| Compound | Space group | System | Method | Remark | Result | observed |
|---|---|---|---|---|---|---|
| rock-salt LiH | - | - | PBE+D3 | - | atomic volume 7.3 Å3/atom | volume 8.16 Å³/atom (diffraction) |
| ThOTe | P4/nmm | - | LAK | it relaxed far from the starting structure | a 4.071 Å; unit cell dimension c 9.407 Å | a = 4.12, c = 7.56 Å (PbFCl type, X-ray diffraction) |
| rock-salt RbBr | Fm-3m | - | r2SCAN+rVV10 | - | static ε$_r$ 4.5 | static permittivity 5 (at 2 MHz) |
| L21 Ru$_2$VGe | - | - | r2SCANh | - | atomic volume 13.3 Å3/atom | - |
| SrSn$_2$Se$_4$ | Fdd2, no. 43 | - | vdW-DF-cx | it relaxed far from the starting structure | atomic volume 29.0 Å3/atom | volume 28.99 Å³/atom (293 K, diffraction) |
| rock-salt SmTe | Fm$\bar{3}$m, no. 225 | explicit 4f valence electrons | r2SCAN+U | - | longitudinal sound velocity 3.29 km s⁻¹; transverse sound velocity v$_t$ 1.95 km s⁻¹; Debye characteristic temperature 190 K | Debye temperature 151 K (NaCl type, 298 K, diffraction, X-ray Debye-Waller factors) |
| alpha-BiFeO$_3$ | - | - | r2SCAN+U | - | shear modulus (isotropic average) 44.7 GPa; isotropic Young's modulus 118 GPa; isotropic transverse contraction ratio 0.323; single-crystal elastic constant C11 229 GPa; single-crystal elastic constant C12 120 GPa; single-crystal elastic constant C13 48.7 GPa | C11 215 GPa (by acoustic pump-probe spectroscopy, on a single crystal) |
| BaMgF$_4$ | Cmc2$_1$, no. 36 | - | rVV10 | - | atomic volume 14.8 Å3/atom | volume 14.47 Å³/atom (150 K, diffraction) |